GGA-PBEsol run on Rb3LaCl6 (R-3) finished: E_form = -2.20 eV per atom
r²SCAN run on CoRh2Pt (I-4m2) finished: unit cell dimension a = 3.819 Å, unit-cell edge length c = 7.479 Å, density = 14.00 g/cm^3, mean distance to the closest neighbouring atom = 2.673 Å
SevenNet-0 (machine-learned potential) run on Ta2Nb2V2AsP5 (Cm) finished: bulk modulus B0 = 163 GPa
PBEsol+D3 run on GaAl3P2As2 (R3m) finished: volume per atom = 21.6 Å³/atom
r²SCAN run on MoPt2-type CrNi2 finished: density of states N(E) averaged over approximately EF ± 0.2 eV = 0.907 states/eV per atom, Fermi velocity averaged over the Fermi surface = 2.915 10⁵ m/s, arithmetic mean of the Voigt and Reuss shear moduli = 117.0 GPa, Hill-averaged Young's modulus = 304.9 GPa, Poisson's ratio (Voigt–Reuss–Hill average) = 0.303, polycrystalline longitudinal sound velocity = 6.827 km/s
HISS run on ZrNbAlC (P-6m2) finished: calculated band gap Eg = 0.00 eV
r2SCAN+D3(BJ)-ATM run on kesterite Ag2ZnSiS4 finished: total (electronic + ionic) dielectric constant = 8.5
vdW-DF2 run on InGeS (R-3m) finished: volume per atom = 28.8 Å³/atom
r2SCAN+rVV10 run on Sn2TiS3Se3 (P3m1) finished: unit cell dimension a = 3.667 Å, unit-cell edge length c = 18.12 Å, density = 4.865 g/cm^3, mean distance to the closest neighbouring atom = 2.573 Å, shortest bond length from Sn to its first coordination sphere = 2.577 Å, longest Sn–X distance (X = first-shell neighbor) = 2.667 Å
r2SCAN-L run on Zr3Mg (Pmmm) finished: density of states N(E) averaged over approximately EF ± 0.2 eV = 1.065 states/eV per atom
TASK run on Ba3B2Hf3O12 (P-62m) finished: calculated Eg^dir = 5.865 eV
OFR2 run on WRh5Al4 (P4/mmm) finished: calculated band gap Eg = 0.00 eV
GGA-PBEsol run on TiCr2SiC4 (P3m1) finished: bulk modulus B0 = 208 GPa
r²SCAN run on SrPdIn (P-6m2) finished: volume per atom = 27.5 Å³/atom
PET-OMat-S (machine-learned potential) run on Mg6ZrSn (Amm2) finished: E_form = -0.05 eV per atom
r2SCAN-L run on delta′-NbN (P63/mmc) finished: density of states N(E) averaged over approximately EF ± 0.2 eV = 0.193 states/eV per atom, Fermi velocity averaged over the Fermi surface = 4.228 10⁵ m/s
GGA-PBEsol run on Pb2Cd2S3Te (Cm), +0.8% [010] uniaxial strain finished: volume per atom = 24.7 Å³/atom
GFN1-xTB (tight binding) run on 1T-WS2 finished: volume per atom = 16.2 Å³/atom; vs measured: WS2 (R3m): volume 17.74 Å³/atom (diffraction)
PET-OMat-S (machine-learned potential) run on CdHg4STe4 (Imm2) finished: lowest Γ-point phonon frequency excluding acoustic modes (imaginary reported as negative) = 17.22 cm^-1, directionally averaged lattice thermal conductivity κL at 300 K = 0.666 W/mK, orientation-averaged phonon thermal conductivity at 300 K for isotopically pure material = 0.667 W/mK
SOGGA run on CdBe2STe2 (C222) finished: E_form = -0.21 eV per atom
mTASK run on BTeF (R3m) finished: CBM effective mass = 0.31 m_0
PET-OMAD-S (machine-learned potential) run on MgHg2S3 (Immm), lattice parameters set to MgCd2S3 values finished: lowest Γ-point phonon frequency excluding acoustic modes (imaginary reported as negative) = 51.59 cm^-1
r²SCAN run on HfTiRuPtSb2 (Cc), +0.8% [010] uniaxial strain (remark: doubtful) finished: total (electronic + ionic) dielectric constant = 25.2
r²SCAN run on In6Al2O (Fm-3m), on the lattice of Sc6Al2O finished: mean distance to the closest neighbouring atom = 2.445 Å, average distance from the In site to the atoms in its nearest-neighbour shell = 2.251 Å
HSE run on InAl2 (R-3m) finished: density of states N(E) averaged over approximately EF ± 0.2 eV = 0.315 states/eV per atom, arithmetic mean of the Voigt and Reuss shear moduli = 10.76 GPa, Hill-averaged Young's modulus = 29.93 GPa, C11 = 67.81 GPa, C12 = 42.18 GPa, C13 = 30.72 GPa
HSEsol run on In2AlP3 (Cmc2_1) finished: calculated Eg^dir = 2.154 eV
r²SCAN run on Ti3MoIr2 (Cmmm), biaxially strained by +1% in the (001) plane (remark: without LO-TO splitting) finished: highest-frequency Γ mode without LO–TO splitting = 292 cm^-1
GGA-PBEsol run on ScNaSSe (R3m) (remark: doubtful) finished: lowest Γ-point phonon frequency excluding acoustic modes (imaginary reported as negative) = 100.7 cm^-1
PBEsol+DMFT run on K2CrO2 (P-3m1) finished: long-time d-shell moment in the paramagnet (maximum over sites) = 2.973 μ_B, largest unscreened (instantaneous) d-shell local moment = 3.100 μ_B
GGA-PBEsol run on Zr3Mo (Immm) finished: lowest Γ-point phonon frequency excluding acoustic modes (imaginary reported as negative) = -52.94 cm^-1
GGA-PBEsol run on hexagonal ZnS finished: total (electronic + ionic) dielectric constant = 8.8; vs measured: ZnS (F-43m): static permittivity 8.9 (300 K, oscillator fit to infrared reflectivity)
PET-OMAD-S (machine-learned potential) run on InB4N5 (Imm2) finished: bulk modulus B0 = 297 GPa